1. Li2PbWO6 in P4/m, #83: PBE+U V/N 12.4 Å³/atom
2. Nb4ZrN5 in R-3m, #166, P = 6 GPa: PBEsol V/N 10.5 Å³/atom
3. SnPt2S3Se3 in P3m1: PET-OMat-S+D3(BJ) (machine-learned potential) (remark: doubtful: it relaxed to a cell whose proportions differ from the given one's by over 8%) V/N 20.1 Å³/atom
4. Bi2P2S3 in R-3m: PBEsol V/N 21.0 Å³/atom
5. MgZnO2 in P3m1, #156, (0001) in-plane biaxial strain of -1%: PBE V/N 12.2 Å³/atom
6. KLaSn2O6 in Amm2, #38, (010) in-plane biaxial strain of +1%: PBE V/N 14.1 Å³/atom
7. Sc5AlN6 in P31m, #157: SevenNet-l3i5 (machine-learned potential) V/N 13.0 Å³/atom
8. α-germanium telluride in R3m, #160: PBEsol V/N 26.2 Å³/atom; vs experiment: GeTe (Fm-3m): volume 26.81 Å³/atom (diffraction)
9. austenite (iron): r2SCAN (remark: not the ground state; doubtful) V/N 12.1 Å³/atom; vs experiment: volume 11.58 Å³/atom (diffraction)
10. Mg3Zn5S4Se4 in Pm: PBEsol V/N 22.0 Å³/atom
11. GeSnSTe in P4/mmm, #123, P = 8 GPa: vdW-DF-C09 V/N 23.4 Å³/atom
12. GeSi9C4 in Cm, #8, (100) in-plane biaxial strain of +0.5%: PBEsol V/N 14.1 Å³/atom
13. gamma-silicon nitride: PBE V/N 8.4 Å³/atom; vs experiment: Si3N4 (P63/m): volume 10.39 Å³/atom (200 K, diffraction)
14. CaIn2 in P63/mmc, +1.2% biaxial strain in the (0001) plane: MACE-MPA-0 (machine-learned potential) V/N 27.6 Å³/atom
15. quartz (silica) in P3221, #154, (0001) in-plane biaxial strain of +1.6%: Vashishta (force field) V/N 12.9 Å³/atom; vs experiment: unstrained SiO2 (P3221): volume 12.56 Å³/atom (298 K, diffraction)
16. silicon-XII: GFN1-xTB (tight binding) V/N 19.9 Å³/atom; vs experiment: Si (Fd-3m): volume 20.02 Å³/atom (298 K, diffraction)
17. PbMgSSe in R3m: PET-MAD-S 1.6 (machine-learned potential) V/N 27.7 Å³/atom
18. PtHg2 in P4/mmm, #123: PET-MAD-S 1.6 (machine-learned potential) V/N 22.3 Å³/atom; vs experiment: volume 21.33 Å³/atom (diffraction)
19. Hf3TiO8 in P-4m2, #115: SevenNet-l3i5 (machine-learned potential) V/N 11.0 Å³/atom
20. InGaNAs in R3m, #160, (11-20) in-plane biaxial strain of -1%: PBEsol V/N 18.6 Å³/atom
21. La2ScFeO6 in P-6m2, #187: PBE (remark: not the ground state) V/N 14.8 Å³/atom
22. Sc2H3P3O9 in P63/m, #176, (0001) in-plane biaxial strain of +0.75%: CHGNet 0.3.0+D3(BJ) (machine-learned potential) V/N 13.3 Å³/atom; vs experiment: unstrained Sc2H3P3O9 (P63/m): volume 13.52 Å³/atom (293 K, diffraction)
23. ZrNbCN in P4mm, #99, P4mm ordered phase, 17% dissimilar pairs: PBE V/N 11.8 Å³/atom
24. ε-Cu3Sn in Pmmn, #59: SevenNet-l3i5 (machine-learned potential) V/N 14.4 Å³/atom; vs experiment: volume 14.05 Å³/atom (diffraction)
25. rock salt boron nitride: LDA V/N 5.2 Å³/atom; vs experiment: BN (F-43m): volume 5.91 Å³/atom (diffraction)
26. KLaHf2O6 in I-42m, #121, +1.5% uniaxial deformation along [001]: vdW-DF V/N 14.4 Å³/atom
27. hexagonal close-packed lithium: PBEsol V/N 20.2 Å³/atom; vs experiment: volume 21.34 Å³/atom (78 K, diffraction)
28. akimotoite (magnesium metasilicate) in R-3, #148: SevenNet-l3i5 (machine-learned potential) V/N 9.1 Å³/atom; vs experiment: volume 8.75 Å³/atom (diffraction)
29. ThGa in Cmcm, #63: LDA V/N 24.2 Å³/atom; vs experiment: ThGa (Pnma): volume 25.58 Å³/atom (diffraction)
30. GeInSbSe4 in I-4m2, #119: MACE-MPA-0 (machine-learned potential) V/N 26.0 Å³/atom
31. K2Mn2O3 in P21/c, #14: PBE V/N 16.6 Å³/atom
32. SrSnBr4 in P4/nmm, #129: MACE-MPA-0+D3(BJ) (machine-learned potential) V/N 32.0 Å³/atom